crystal  symmetry  system  functional  result  measured
CaRh₂P₂  No. 139  -  WC  density of states within about 0.2 eV of the Fermi level 0.568 states/eV per atom  -
CdAu₅  No. 216  -  DFT-PBEsol  density of states within about 0.2 eV of the Fermi level 0.252 states/eV per atom; shear modulus (Hill average) 24.12 GPa; Young's modulus (Hill average) 68.34 GPa; elastic constant C11 153.4 GPa; elastic constant C12 128.1 GPa; elastic constant C44 37.12 GPa  -
Hf₂Ga  No. 140  -  DFT-PBEsol  density of states within about 0.2 eV of the Fermi level 0.907 states/eV per atom; shear modulus (Hill average) 67.95 GPa; Young's modulus (Hill average) 173.2 GPa; elastic constant C11 190.2 GPa; elastic constant C12 95.18 GPa; elastic constant C13 93.61 GPa  -
WRu₂Al  No. 225  -  DFT-r2SCAN  density of states within about 0.2 eV of the Fermi level 1.006 states/eV per atom; mean Fermi velocity 2.515 10⁵ m/s; shear modulus (Hill average) 55.55 GPa; Young's modulus (Hill average) 156.1 GPa; elastic constant C11 293.2 GPa; elastic constant C12 266.2 GPa  -
HfPt₂Sn  No. 225  constrained to the HfNi₂Sn lattice  PBEsol+SOC  density of states within about 0.2 eV of the Fermi level 0.461 states/eV per atom; mean Fermi velocity 6.362 10⁵ m/s  -
WMoGeSi  No. 25  -  DFT-PBEsol  density of states within about 0.2 eV of the Fermi level 0.361 states/eV per atom; mean Fermi velocity 4.117 10⁵ m/s; shear modulus (Hill average) 107.4 GPa; Young's modulus (Hill average) 275.9 GPa; Drude plasma energy (mean over directions) 3.423 eV; resistivity times mean free path, ρλ (mean over directions) 19.35 10⁻¹⁶ Ω m²  -
Ti₂AlN  No. 194  +2.4% (0001) biaxial strain, out-of-plane dimension fixed  DFT-r2SCAN  density of states within about 0.2 eV of the Fermi level 0.475 states/eV per atom; energy relative to the unstrained cell 17.85 meV/atom; mean in-plane stress, positive in tension 8.767 GPa  -
tetragonal CsO₂  -  +3% (110) biaxial strain, out-of-plane dimension fixed  r2SCAN+SOC  density of states within about 0.2 eV of the Fermi level 2.272 states/eV per atom; mean Fermi velocity 0.798 10⁵ m/s  -
ScGe  No. 63  -  PW91  density of states within about 0.2 eV of the Fermi level 0.508 states/eV per atom  -
δ-Al₃Ni₂  -  uniaxial strain ε = +1% along [0001]  PW91  density of states within about 0.2 eV of the Fermi level 0.270 states/eV per atom; uniaxial stress, positive in tension 2.611 GPa  -
fluorite-type NbH₂  No. 225  uniaxial strain ε = +1.2% along [001]  DFT-r2SCAN  density of states within about 0.2 eV of the Fermi level 0.322 states/eV per atom; mean Fermi velocity 5.597 10⁵ m/s; Drude plasma energy (mean over directions) 6.039 eV; Drude plasma energy (in the basal plane) 5.956 eV; Drude plasma energy (along c) 6.202 eV; resistivity times mean free path, ρλ (mean over directions) 8.166 10⁻¹⁶ Ω m²  -
B2 CoGa  No. 221  constrained to the CoAl lattice  RPBE  density of states within about 0.2 eV of the Fermi level 0.593 states/eV per atom; mean Fermi velocity 2.712 10⁵ m/s; spin polarisation near the Fermi level 33.78 %; largest spin moment on one atom 0.144 μB; Drude plasma energy (mean over directions) 4.137 eV; resistivity times mean free path, ρλ (mean over directions) 12.37 10⁻¹⁶ Ω m²  -
Nb₄Si₂CN  No. 164  -  DFT-PBE  density of states within about 0.2 eV of the Fermi level 0.412 states/eV per atom  -
θ-TaN  P-6m2  -  DFT-PBEsol  density of states within about 0.2 eV of the Fermi level 0.036 states/eV per atom; shear modulus (Hill average) 256.1 GPa; Young's modulus (Hill average) 622.6 GPa; elastic constant C11 673.6 GPa; elastic constant C12 218.8 GPa; elastic constant C13 161.9 GPa  TaN (hcp): Young's modulus = 575.6 GPa
ZrTa2C3  P-3m1  -  DFT (LDA)  density of states within about 0.2 eV of the Fermi level 0.289 states/eV per atom  -
B2 PdBe  No. 221  -  DFT-PBEsol  density of states within about 0.2 eV of the Fermi level 0.404 states/eV per atom; mean Fermi velocity 6.012 10⁵ m/s; shear modulus (Hill average) 71.75 GPa; Young's modulus (Hill average) 191.4 GPa; elastic constant C11 261.0 GPa; elastic constant C12 158.0 GPa  -
Hf₃VN₄  No. 123  -  DFT (LDA)  density of states within about 0.2 eV of the Fermi level 0.506 states/eV per atom; spin polarisation near the Fermi level 3.80 %  -
MoAg  Pmma  -  revTPSS  density of states within about 0.2 eV of the Fermi level 0.809 states/eV per atom; mean Fermi velocity 3.893 10⁵ m/s  -
Li  Im-3m  -4.5% biaxial strain in the (001) plane, other dimensions held  optB88-vdW  density of states within about 0.2 eV of the Fermi level 0.474 states/eV per atom; mean Fermi velocity 8.214 10⁵ m/s; Drude plasma energy (mean over directions) 6.928 eV; Drude plasma energy (in the basal plane) 6.948 eV; Drude plasma energy (along c) 6.888 eV; resistivity times mean free path, ρλ (mean over directions) 8.787 10⁻¹⁶ Ω m²  unstrained Li (Im-3m): plasma energy = 6.4 eV (Drude fit to optical data), plasma energy = 6.4 eV (by fitting optical data)
NaTaAs2  R-3m  -  DFT-r2SCAN  density of states within about 0.2 eV of the Fermi level 0.288 states/eV per atom; mean Fermi velocity 5.671 10⁵ m/s  -
AlB2-type HfB₂  -  +4.5% shear, axes [1-100] and [11-20]  PBE+SOC  density of states within about 0.2 eV of the Fermi level 0.097 states/eV per atom  -
fcc Cu  -  -  r2SCAN+rVV10  density of states within about 0.2 eV of the Fermi level 0.283 states/eV per atom; mean Fermi velocity 11.52 10⁵ m/s  -
VAlB  No. 63  -  DFT-PBEsol  density of states within about 0.2 eV of the Fermi level 0.620 states/eV per atom; shear modulus (Hill average) 141.0 GPa; Young's modulus (Hill average) 336.2 GPa; Poisson's ratio (Hill average) 0.192; longitudinal speed of sound in a polycrystal 9.008 km/s; transverse speed of sound in a polycrystal 5.561 km/s  -
CuCd  No. 123  -  DFT (LDA)  density of states within about 0.2 eV of the Fermi level 0.246 states/eV per atom; mean Fermi velocity 14.08 10⁵ m/s  -
WSiC₂  No. 115  -  revPBE  density of states within about 0.2 eV of the Fermi level 0.688 states/eV per atom; mean Fermi velocity 3.957 10⁵ m/s  -
Pd₂Cd₃  No. 164  constrained to the Pd₂In₃ lattice  WC  density of states within about 0.2 eV of the Fermi level 0.385 states/eV per atom  -
white tin (Sn)  -  at p = 2 GPa  PW91  density of states within about 0.2 eV of the Fermi level 0.484 states/eV per atom; mean Fermi velocity 12.67 10⁵ m/s; Drude plasma energy (mean over directions) 9.058 eV; Drude plasma energy (in the basal plane) 9.368 eV; Drude plasma energy (along c) 8.402 eV; resistivity times mean free path, ρλ (mean over directions) 8.357 10⁻¹⁶ Ω m²  -
purple plague (AuAl₂)  No. 225  at p = 7.5 GPa  LDA (VWN)  density of states within about 0.2 eV of the Fermi level 0.296 states/eV per atom; mean Fermi velocity 10.91 10⁵ m/s  -
fcc Ti  -  -  DFT-PBE  density of states within about 0.2 eV of the Fermi level 1.725 states/eV per atom; mean Fermi velocity 3.364 10⁵ m/s  -
Sn₂CuIn  No. 187  -  DFT-PBE  density of states within about 0.2 eV of the Fermi level 0.416 states/eV per atom  -
NbSiC2  P-4m2  -  DFT-PBE  density of states within about 0.2 eV of the Fermi level 0.654 states/eV per atom; mean Fermi velocity 3.452 10⁵ m/s  -
ordered Ta₀.₇₅Nb₀.₂₅C  No. 65  -  DFT-r2SCAN  density of states within about 0.2 eV of the Fermi level 0.321 states/eV per atom; shear modulus (Hill average) 224.0 GPa; Young's modulus (Hill average) 547.9 GPa; Poisson's ratio (Hill average) 0.223; longitudinal speed of sound in a polycrystal 7.025 km/s; transverse speed of sound in a polycrystal 4.194 km/s  -